* Ga₃PAs₂ (space group #8), -1% uniaxial strain along [010]: DFT-PBE volume 22.6 Å^3/atom
* AlCoRuTa (space group #99), at 6 GPa: DFT-PBEsol relative volume variation -2.495 %
* TaAsCl (space group #160), +1.2% shear strain between [1-100] and [0001]: PBE+D3(BJ) mean nearest-neighbour distance 2.579 angstrom, minimum first-shell distance around Cl 2.510 angstrom, longest Cl–X distance (X = first-shell neighbor) 2.511 angstrom
* WO₃ (space group #221), +0.75% biaxial strain in the (001) plane: GW (G₀W₀@PBEsol) calculated bandgap 1.00 eV [measured: unstrained WO3 (phase not stated): band gap = 2.8 eV (indirect, approximate)]
* AlCoMnTa (space group #216), +1.5% uniaxial strain along [110], other dimensions held: MACE-MPA-0 (machine-learned potential) energy difference ΔE with respect to the unstrained lattice 3.200 meV/atom, σ (uniaxial, tension positive) 5.109 GPa
* AsSbSTe2, sheet, -1.5% biaxial strain in its plane: LAK electron effective mass m* 0.11 m0
* ReSSe (space group #187): rev-vdW-DF2 volume 18.9 Å^3/atom
* In₃Ag₂Au₃Pd₄ (space group #164), at 3 GPa: DFT-PBEsol DOS within ~0.4 eV of E_F 0.327 states/eV per atom
* MnSe (space group #166): PBEsol+U maximum site-projected spin moment 4.499 μ_B
* Hg₃SeTe₂ (space group #44): DFT-PBEsol minimum optical phonon frequency ω_min at the Γ point (imaginary modes negative) 19.98 cm-1
* VTiO₄ (space group #113), -2% uniaxial strain along [001]: PET-OMat-S (machine-learned potential) volume 10.4 Å^3/atom
* Zr₄NbN₅ (space group #71): DFT-PBE DOS within ~0.2 eV of E_F 0.372 states/eV per atom
* Na₄TeO₅ (space group #2), at 16 GPa: PET-OMat-S+D3(BJ) (machine-learned potential) volume 10.3 Å^3/atom [measured: Na4TeO5 (P-1) at ambient pressure: volume = 11.88 Å³/atom (diffraction)]
* MgZnSnGeO6 (space group R3), at 6 GPa: HSE06@PBE calculated minimum direct energy gap 4.609 eV
* GeBiSbTe₄ (space group #12), +1% biaxial strain in the (010) plane: DFT-r2SCAN unit-cell edge length a 26.99 angstrom, cell parameter along the b axis 4.267 angstrom, unit-cell parameter c 7.600 angstrom, theoretical density 6.970 g/cm3, mean nearest-neighbour distance 2.998 angstrom, minimum first-shell distance around Ge 2.960 angstrom
* GaCe₂Sb₄As (space group #107), -2.4% biaxial strain in the (001) plane: PET-OMat-S (machine-learned potential) energy difference ΔE with respect to the unstrained lattice 11.04 meV/atom, average in-plane stress (tensile positive) -2.857 GPa